Computed values

monoclinic C$_{10}$H$_{4}$F$_{3}$NO$_{2}$S (space group P2$_{1}$/c, #14), external pressure of 6 GPa
functional: r2SCAN+D3(BJ)
average volume per atom: 8.8 Å³/atom
measured: C10H4F3NO2S (P21/c) at ambient pressure: volume = 11.35 Å³/atom (120 K, diffraction)

KAuF4 (space group P4/mmm)
functional: HSE03
DOS within ~0.2 eV of E$_{F}$: 0.104 states/eV per atom

hexagonal Sc$_{2}$O (space group P6$_{3}$mc, #186)
functional: r2SCAN
average volume per atom: 15.7 Å³/atom

tetragonal ordered CsCd$_{0.5}$Zn$_{0.5}$F$_{3}$ (space group P4/mmm, #123), 33% unlike-species pairs, P4/mmm ordering
functional: HSE06
average volume per atom: 17.0 Å³/atom